First-principles data

[PBEsol] willemite-II Si3N4 (I-43d), C substituting for N, 12.5% C: computed largest gap near E_F = 2.590 eV, computed HOMO-LUMO energy gap ΔE_HL = 0.000 eV; vs measured: undoped Si3N4 (amorphous): band gap = 5.0 eV (298 K)
[HSE06] Se (P3121), neutral oxygen interstitial, 27-atom cell: computed largest gap near E_F = 1.117 eV, computed HOMO-LUMO energy gap ΔE_HL = 1.117 eV; vs measured: undoped Se (grey (trigonal), P3121): band gap = 1.8 eV
[AM05] ordered AlSb0.75As0.25 (P-43m), substitutional tellurium on the antimony site, 1 in 12: computed largest gap near E_F = 0.799 eV, computed HOMO-LUMO energy gap ΔE_HL = 0.000 eV
[PBE+D3(BJ)] ordered GaSe0.5S0.5 (P-3m1): computed largest gap near E_F = 1.018 eV, computed HOMO-LUMO energy gap ΔE_HL = 1.018 eV
[PBE0] GeHf2O6 (C222): computed largest gap near E_F = 6.704 eV, computed HOMO-LUMO energy gap ΔE_HL = 6.704 eV
[optB88-vdW] MoSSe (P-6m2): computed largest gap near E_F = 0.566 eV, computed HOMO-LUMO energy gap ΔE_HL = 0.566 eV; vs measured: MoSSe (P3m1): optical gap = 1.78 eV (film, 1 layer, 0 K, photoluminescence of the neutral exciton)
[LDA] Mg3SSeTe (Imm2): computed largest gap near E_F = 1.721 eV, computed HOMO-LUMO energy gap ΔE_HL = 1.721 eV
[HSE06@PBE] CaFCl (Pmmn), Se substituting for Cl, under +1.2% of biaxial strain in the (100) plane, 25% Se: computed largest gap near E_F = 4.031 eV, computed HOMO-LUMO energy gap ΔE_HL = 1.171 eV, net spin magnetisation per cell = 1 μB, max. atomic spin moment m_s = 0.346 μB
[PBEsol] NaSrIn3P4 (P-43m): computed largest gap near E_F = 0.270 eV, computed HOMO-LUMO energy gap ΔE_HL = 0.270 eV
[PBEsol] ordered InGa0.5Al0.5O3 (P-6m2), substitutional lead on the indium site, 1 in 8: computed largest gap near E_F = 1.004 eV, computed HOMO-LUMO energy gap ΔE_HL = 0.000 eV
[PBE] ScAlN2 (R-3m), Si substituting for N, 12.5% Si: computed largest gap near E_F = 0.462 eV, computed HOMO-LUMO energy gap ΔE_HL = 0.000 eV
[PBE] Si8C5Ge3 (P-4): computed largest gap near E_F = 0.290 eV, computed HOMO-LUMO energy gap ΔE_HL = 0.290 eV
[HSE06] ordered Sn0.5Si0.5O2 (P-421m), neutral tin-on-silicon antisite, 24-atom cell: computed largest gap near E_F = 3.839 eV, computed HOMO-LUMO energy gap ΔE_HL = 3.839 eV
[PBEsol] Zn3S2Se (Imm2), Ga substituting for Zn (next to 2 S and 2 Se), 1 in 15: computed largest gap near E_F = 1.448 eV, computed HOMO-LUMO energy gap ΔE_HL = 0.000 eV
[vdW-DF2] HfNI, nanosheet: computed largest gap near E_F = 0.933 eV, computed HOMO-LUMO energy gap ΔE_HL = 0.933 eV
[PBEsol] CsCl-type KCl, substitutional selenium on the chlorine site, 1 in 16: computed largest gap near E_F = 3.774 eV, computed HOMO-LUMO energy gap ΔE_HL = 0.000 eV; vs measured: undoped KCl (Fm-3m): band gap = 8.7 eV
[HSE06@PBE] Mo2Se3Te (P3m1), under -1.5% of biaxial strain in the (0001) plane: computed largest gap near E_F = 1.099 eV, computed HOMO-LUMO energy gap ΔE_HL = 1.099 eV; vs measured: Mo2Se3Te (alloy, P63/mmc): optical gap = 1.42 eV (1 layer, photoluminescence peak)
[RPBE+D3] rhombohedral ZnIn2S4, neutral zinc-site vacancy, 28-atom cell: computed largest gap near E_F = 0.314 eV, computed HOMO-LUMO energy gap ΔE_HL = 0.314 eV; vs measured: undoped ZnIn2S4 (R3m): band gap = 2.86 eV (single crystal, optical absorption at room temperature)
[PBEsol] Mg6ZnS7 (R-3m), substitutional aluminum on the magnesium site (site 2 of 3), 16.7% Al (remark: doubtful): computed largest gap near E_F = 0.947 eV
[PBE] ordered In0.25Ga0.125Al0.625N (P3m1): computed largest gap near E_F = 0.958 eV, computed HOMO-LUMO energy gap ΔE_HL = 0.958 eV
[HSE06@PBE] Li5TaO5 (C2/m), neutral tantalum-on-lithium antisite (site 2 of 3), 33-atom cell: computed largest gap near E_F = 3.511 eV, computed HOMO-LUMO energy gap ΔE_HL = 1.469 eV
[HSE06+D3(BJ)] GeP, nanosheet: computed largest gap near E_F = 2.441 eV, computed HOMO-LUMO energy gap ΔE_HL = 2.441 eV
[TPSS] Na5MnO4 (Pmn21) (remark: doubtful): computed largest gap near E_F = 0.913 eV
[PBE] ordered Hf0.5Zr0.5O2 (P21/m), neutral oxygen-site vacancy (site 2 of 4), 24-atom cell: computed largest gap near E_F = 2.588 eV, computed HOMO-LUMO energy gap ΔE_HL = 0.961 eV
[AM05] BaZrO3 (I4/mcm): computed largest gap near E_F = 3.088 eV, computed HOMO-LUMO energy gap ΔE_HL = 3.088 eV; vs measured: BaZrO3 (Pm-3m): band gap = 5.1 eV (powder, UV-vis diffuse reflectance)
[mBJ] ZnCdIn4O8 (F-43m): computed largest gap near E_F = 3.194 eV, computed HOMO-LUMO energy gap ΔE_HL = 3.194 eV
[PBEsol] ordered Cs0.25Rb0.75H (Pm-3m), neutral hydrogen interstitial, 32-atom cell: computed largest gap near E_F = 1.543 eV, computed HOMO-LUMO energy gap ΔE_HL = 0.045 eV
[HSE06] Ga3SbAs2 (P3m1): computed largest gap near E_F = 0.239 eV, computed HOMO-LUMO energy gap ΔE_HL = 0.239 eV
[HSE06] ordered Hf0.5Ti0.5S2 (Pc): computed largest gap near E_F = 1.363 eV, computed HOMO-LUMO energy gap ΔE_HL = 1.363 eV
[r2SCAN+rVV10] chalcopyrite CuGaTe2, under +1.6% of biaxial strain in the (001) plane: computed largest gap near E_F = 0.598 eV, computed HOMO-LUMO energy gap ΔE_HL = 0.598 eV; vs measured: unstrained CuGaTe2 (chalcopyrite, I-42d): band gap = 1.23 eV
[HSE06@PBE] Mg2SnGeN4 (Pc), C substituting for N (site 4 of 4), 12.5% C (remark: doubtful): computed largest gap near E_F = 1.397 eV
[optB88-vdW] ordered In0.4Al0.6P0.4As0.6 (R3m): computed largest gap near E_F = 0.894 eV, computed HOMO-LUMO energy gap ΔE_HL = 0.894 eV